Simulation summary

Q: What does r²SCAN give for Si substituting for Co in Heusler FeCo2Ge [Fm-3m] (1 in 16)?
A: The lattice constant a is 5.732 Å, the mean distance from the doped site to its 8 nearest neighbours is 2.535 Å and the change in volume per atom is 1.515 %.

Task: estimate the GGA-PBEsol result for Eu2OI2 [Ibam].
Answer: lattice constant a 7.309 Å, lattice constant b 12.52 Å and lattice constant c 6.253 Å
As measured, it has a = 7.428, b = 13.071, c = 6.489 Å (single crystal, single-crystal diffraction, on the paper's own axes).

Task: estimate the GGA-PBEsol result for a (001) surface slab of ScTiSi (about 7 Å thick (on the ordered crystal's own axes)).
Answer: lattice constant a 3.837 Å, mean distance to the nearest neighbour 2.711 Å and height between the outermost atoms 4.832 Å

Task: estimate the r²SCAN result for O(N) (next to 4 Cr, 1 Mo and 1 Ta) in TaMo2CrN2 [P4mm] (1 in 8).
Answer: lattice constant a 3.059 Å, lattice constant c 7.642 Å, mean distance from the doped site to its 6 nearest neighbours 2.203 Å and change in volume per atom 0.344 %

Task: estimate the r²SCAN result for Co2Al5 [P63/mmc].
Answer: lattice constant a 7.613 Å and lattice constant c 7.519 Å
In the lab, it shows a = 7.671, c = 7.608 Å (Co2Al5 type).

Task: estimate the r²SCAN result for Y2Se3 [C2/m].
Answer: lattice constant a 7.102 Å, lattice constant b 12.29 Å and lattice constant c 7.037 Å

Task: estimate the HSE06 result for Y(In) in corundum-type In2S3 (25% Y).
Answer: lattice constant a 6.670 Å, lattice constant c 17.88 Å, mean distance from the doped site to its 6 nearest neighbours 2.728 Å and change in volume per atom 3.782 %

Q: What does r²SCAN give for Tl substituting for In in InGa2AlP4 [P3m1] (1 in 4)?
A: The lattice constant a is 3.929 Å, the lattice constant c is 13.00 Å, the mean distance from the doped site to its 4 nearest neighbours is 2.540 Å and the change in volume per atom is 0.355 %.

Q: What does r²SCAN give for Mo(Al) in CsCl-type NiAl (1 in 16)?
A: The lattice constant a is 2.873 Å, the mean distance from the doped site to its 8 nearest neighbours is 2.493 Å and the change in volume per atom is 1.252 %.

Task: estimate the r²SCAN result for Na(Al) in purple plague (AuAl2) (3.12% Na).
Answer: lattice constant a 6.030 Å, mean distance from the doped site to its 4 nearest neighbours 2.728 Å and change in volume per atom 0.966 %

Task: estimate the r²SCAN result for MgLaPd2Zn [I-4m2].
Answer: lattice constant a 4.073 Å and lattice constant c 12.21 Å

Q: What does r²SCAN give for θ-CuGa2 [P4/mmm]?
A: The lattice constant a is 2.816 Å and the lattice constant c is 5.753 Å.
Experiment gives it a = 2.83, c = 5.84 Å (tetragonal, 3-atom cell).

Task: estimate the GGA-PBEsol result for a (100) surface slab of ScPd7Ge2 (about 8 Å thick (on the ordered crystal's own axes)).
Answer: lattice constant a 3.989 Å, lattice constant b 19.82 Å, mean distance to the nearest neighbour 2.512 Å and height between the outermost atoms 6.224 Å

Task: estimate the r²SCAN result for ZrAgAl [P31m].
Answer: lattice constant a 6.795 Å and lattice constant c 4.210 Å

Task: estimate the r²SCAN result for ordered W5Ge0.5Si2.5 [C2].
Answer: lattice constant a 10.85 Å, lattice constant b 9.655 Å and lattice constant c 4.955 Å

Task: estimate the r²SCAN result for As(Se) in BeAg2GeSe4 [I-4] (1 in 16).
Answer: lattice constant a 5.926 Å, lattice constant c 10.46 Å, mean distance from the doped site to its 4 nearest neighbours 2.426 Å and change in volume per atom -0.256 %